{"formula": "CdI2-type titanium(II) chloride", "xc": "DFT-PBE", "lattice parameter c [Å]": 7.143, "experiment": "a = 3.561, c = 5.875 Å"}
{"formula": "alpha-Sn2Pd", "xc": "DFT-PBEsol", "lattice parameter c [Å]": 24.401, "experiment": "a = 6.492, c = 24.363 Å (tetragonal, powder XRD)"}
{"formula": "CrB-type yttrium monosilicide", "sg": "Cmcm, orthorhombic", "xc": "DFT (r2SCAN)", "lattice parameter c [Å]": 3.839, "experiment": "a = 4.26, b = 10.53, c = 3.83 Å (orthorhombic Cmcm, 300 K, powder XRD, on the paper's own axes)"}
{"formula": "distorted-rutile niobium(IV) oxide", "sg": "I4_1/a, tetragonal", "xc": "DFT (r2SCAN)", "lattice parameter c [Å]": 5.992, "experiment": "c = 5.982 Å (low-temperature tetragonal)"}
{"formula": "V2CAs MAX phase", "xc": "DFT (r2SCAN)", "lattice parameter c [Å]": 11.248, "experiment": "a = 3.11, c = 11.3 Å (MAX phase)"}
{"formula": "2-manganese tetraphosphide", "xc": "DFT (r2SCAN)", "lattice parameter c [Å]": 5.847, "unit cell angle ∠(b, c) [degrees]": 107.24, "β angle [degrees]": 115.87, "interaxial angle gamma [degrees]": 93.72, "experiment": "a = 5.861, b = 5.104, c = 5.836 Å (diffraction, on the paper's own axes)"}
{"formula": "α-MoSi2", "sg": "I4/mmm", "xc": "DFT (r2SCAN)", "lattice parameter c [Å]": 7.817, "experiment": "a = 3.206, c = 7.845 Å (α, tetragonal)"}
{"formula": "MoSi2-type Al2Os", "xc": "DFT-PBE", "lattice parameter c [Å]": 8.342, "experiment": "a = 3.162, c = 8.302 Å (MoSi2 type)"}
{"formula": "Ag2Gd", "sg": "I4/mmm, tetragonal", "xc": "DFT-PBE", "lattice parameter c [Å]": 9.390, "experiment": "a = 3.728, c = 9.296 Å (MoSi2 type, X-ray diffraction)"}
{"formula": "yttrium trichloride", "sg": "C2/m, monoclinic", "xc": "DFT (r2SCAN)", "lattice parameter c [Å]": 6.554, "experiment": "a = 6.92, b = 11.94, c = 6.44 Å (diffraction, on the paper's own axes)"}
{"formula": "alpha-quartz-type GaAsO4", "sg": "P3121", "xc": "DFT (r2SCAN)", "lattice parameter c [Å]": 11.448, "experiment": "a = 4.993, c = 11.366 Å (293 K, diffraction)"}
{"formula": "corundum-type Ti2O3", "sg": "R-3c", "xc": "DFT (r2SCAN)", "lattice parameter c [Å]": 13.745, "experiment": "c = 13.61 Å (α)"}
{"formula": "aluminium nitride", "xc": "hybrid DFT (HSE06)", "lattice parameter c [Å]": 4.964, "experiment": "a = 3.111, c = 4.974 Å (hexagonal, ceramic, after sintering at 4.95 GPa and 1700 C, X-ray diffraction)"}
{"formula": "SnP2S6", "sg": "R3, rhombohedral", "xc": "DFT (r2SCAN)", "lattice parameter c [Å]": 20.291, "experiment": "a = 5.999, c = 19.424 Å (layered rhombohedral R3, hexagonal setting)"}
{"formula": "xenotime yttrium(III) phosphate", "xc": "DFT-PBEsol", "lattice parameter c [Å]": 6.001, "experiment": "a = 6.885, c = 5.982 Å"}
{"formula": "Ga3Sc5", "sg": "P6_3/mcm, hexagonal", "xc": "DFT-PBE", "lattice parameter c [Å]": 5.949, "experiment": "a = 8.067, c = 6.036 Å (Si3Mn5 type)"}
{"formula": "AlB2-type chromium diboride", "xc": "DFT (r2SCAN)", "lattice parameter c [Å]": 3.086, "experiment": "a = 2.971, c = 3.068 Å (powder, 300 K, X-ray diffraction)"}
{"formula": "RbTbSe2", "sg": "R-3m", "xc": "DFT-PBE", "lattice parameter c [Å]": 23.997, "experiment": "a = 4.22, c = 23.631 Å (153 K, diffraction)"}
{"formula": "chalcopyrite CuAlSe2", "sg": "I-42d", "xc": "DFT (r2SCAN)", "lattice parameter c [Å]": 11.045, "experiment": "a = 5.61, c = 10.92 Å (chalcopyrite, 298 K)"}
{"formula": "Mn2SrAs2", "sg": "P-3m1, trigonal", "xc": "DFT (r2SCAN)", "lattice parameter c [Å]": 7.278, "experiment": "a = 4.296, c = 7.3 Å (trigonal CaAl2Si2-type, 300 K, hexagonal setting, powder XRD Rietveld)"}
{"formula": "bismuth tellurium chloride", "sg": "P6_3mc, hexagonal", "xc": "DFT (r2SCAN)", "lattice parameter c [Å]": 13.107, "experiment": "c = 12.35 Å (single crystal, X-ray diffraction)"}
{"formula": "kagome iron monogermanide", "xc": "DFT (r2SCAN)", "lattice parameter c [Å]": 4.084, "experiment": "c = 4.054 Å (hexagonal, X-ray diffraction)"}
{"formula": "BaKB5O9", "sg": "P2_1/c, monoclinic", "xc": "DFT (r2SCAN)", "lattice parameter c [Å]": 8.478, "β angle [degrees]": 104.56}
{"formula": "AlB2-type MnB2", "sg": "P6/mmm", "xc": "DFT-PBE", "lattice parameter c [Å]": 2.947, "experiment": "a = 3.009, c = 3.039 Å"}
{"formula": "CaI2", "sg": "P-3m1", "xc": "DFT-PBEsol", "lattice parameter c [Å]": 7.093, "experiment": "a = 4.49, c = 6.97 Å (CdI2 type (C6))"}
{"formula": "neodymium tetraboride", "sg": "P4/mbm, tetragonal", "xc": "DFT (r2SCAN)", "lattice parameter c [Å]": 4.118, "experiment": "a = 7.178, c = 4.1 Å (diffraction)"}
{"formula": "manganese metatitanate-I", "xc": "DFT-PBE", "lattice parameter c [Å]": 14.322, "experiment": "a = 5.138, c = 14.282 Å (ilmenite, powder, 300 K, hexagonal setting, joint x-ray and neutron Rietveld refinement)"}